First-principles data

[r2SCAN+D3(BJ)] α-SnO in P4/nmm, -1% biaxial strain parallel to (001): calculated band gap E_g = 0.00 eV; vs measured: unstrained SnO (P4/nmm): band gap 0.7 eV
[LDA] Al2NP in R3m, -1.2% biaxial strain in the (0001) plane: calculated band gap E_g = 0.00 eV
[LDA] cadmium zinc oxide CdZn6O7 in Imm2, constrained to the MgZn6O7 lattice: calculated band gap E_g = 0.64 eV
[LDA] TeMoO6 in P4/mbm, at a pressure of 20 GPa: calculated band gap E_g = 0.76 eV
[RPBE] ordered Ga0.5Al0.5As in P-4m2, constrained to the GaAlP2 lattice: calculated band gap E_g = 1.26 eV
[PBE0@PBE] 3R-MoSSe: calculated band gap E_g = 1.76 eV; vs measured: MoSSe (Janus 1H monolayer, P3m1): optical gap 1.75 eV (monolayer, 77 K, photoluminescence)
[LAK] silver bromide Ag2Br3 in R-3c: calculated band gap E_g = 0.00 eV
[GGA-PBEsol] Ag-Co-Al compound AgCoAl in I4mm, +3% biaxial strain parallel to (001): calculated band gap E_g = 0.00 eV
[PBE+D4] Al2PAs in R3m, +1.5% uniaxial strain along [11-20]: calculated band gap E_g = 1.30 eV
[PW91] ζ-Mn2N in Pbcn: calculated band gap E_g = 0.00 eV
[HSE06@PBE] LiSbWO6 in Imma: calculated band gap E_g = 4.56 eV
[GGA-PBE] ordered Ge0.5Si0.5O2 in P2_1, under uniaxial strain of +3% in the [100] direction, other dimensions fixed: calculated band gap E_g = 3.97 eV
[GGA-PBEsol] ordered Mg0.5Zn0.5O in Pmn2_1: calculated band gap E_g = 1.77 eV; vs measured: Mg0.5Zn0.5O (alloy): band gap 4.5 eV (film, metastable solid solution)
[r²SCAN] bismuth niobium oxide BiNbO4 in I-4m2, at a pressure of 5 GPa: calculated band gap E_g = 1.00 eV; vs measured: BiNbO4 (Pnna) at ambient pressure: band gap 3.08 eV (powder, diffuse reflectance)
[HSE06@PBE] ordered W0.25Mo0.75Te2 in P-6m2: calculated band gap E_g = 1.09 eV
[PBE0@PBE] alpha-GaPO4 in P3_121: calculated band gap E_g = 7.60 eV; vs measured: band gap 7.1 eV
[GGA-PBEsol] Fe-Ga compound FeGa3 in P4_2/mnm, constrained to the OsGa3 lattice: calculated band gap E_g = 0.50 eV
[HSEsol] GeSb2Se4, freestanding sheet, -2% in-plane uniaxial strain perpendicular to the shortest lattice vector (remark: doubtful: the step to a band edge, which was taken from another method's bands, may not hold here): calculated band gap E_g = 0.30 eV
[GGA-PBE] BaSrLaRuO6 in R3: calculated band gap E_g = 0.41 eV
[GGA-PBEsol] Sr2TiFeO6 in Fm-3m, on the lattice of Sr2RuFeO6: calculated band gap E_g = 0.00 eV
[GGA-PBEsol] lithium silver gallium sulfide LiAgGa2S4 in I-42m, +2.4% biaxial (001) strain at constant perpendicular cell length: calculated band gap E_g = 1.25 eV
[PBE0@PBE] Ca6N2PAs in P4/mmm: calculated band gap E_g = 2.44 eV
[LDA] SnZrNb2S8 in P3m1, +1.6% biaxial strain in the (0001) plane, other dimensions held: calculated band gap E_g = 0.00 eV
[GGA-PBEsol] ordered NiSi0.125Ge0.875 in Pm, +1.6% biaxial strain parallel to (001): calculated band gap E_g = 0.00 eV